{"compound": "Ca4Au5Si3", "space_group": "Cm", "system": "neutral calcium vacancy (V_Ca) (next to 7 Au, 4 Ca and 5 Si), 36 atoms/cell", "method": "HSE", "remark": "doubtful: the average over energy may be far from the value at the Fermi level itself, and can even change the other way", "density of states within about 0.4 eV of the Fermi level [states/eV per atom]": 0.266}
{"compound": "cobalt (Co)", "space_group": "P6/mmm", "method": "r²SCAN", "density of states within about 0.2 eV of the Fermi level [states/eV per atom]": 0.707, "mean Fermi velocity [10⁵ m/s]": 3.765, "spin polarisation near the Fermi level [%]": -64.97, "largest spin moment on one atom [μB]": 1.825, "experiment": "Co (P63/mmc): ordered moment = 1.71 μB (powder, for Co)"}
{"compound": "Ca2Ni12P7", "space_group": "P-6", "system": "strontium at the calcium position (Sr_Ca) (15-fold site), 1 in every 4 substituted", "method": "r²SCAN", "substitution energy [eV]": 0.82}
{"compound": "ZrNb3N4", "space_group": "P-6m2", "method": "SevenNet-0 (machine-learned potential)", "formation energy [eV/atom]": -1.18}
{"compound": "MgAg5Ga6", "space_group": "C2/m", "method": "MVS", "density of states within about 0.4 eV of the Fermi level [states/eV per atom]": 0.309}
{"compound": "cadmium bromide (CdBr2)", "space_group": "R-3m", "system": "nanosheet, 2 layers thick", "method": "HSE12s", "electron affinity [eV]": 3.76}
{"compound": "BaSbAsP", "space_group": "C2", "method": "HSE", "density of states within about 0.4 eV of the Fermi level [states/eV per atom]": 0.036}
{"compound": "AuN2Se", "space_group": "P-1", "method": "PET-OMat-S+D3(BJ) (machine-learned potential)", "remark": "doubtful: it relaxed to a cell whose proportions differ from the given one's by over 8%", "highest zone-centre vibration of the computed cell [cm⁻¹]": 2419}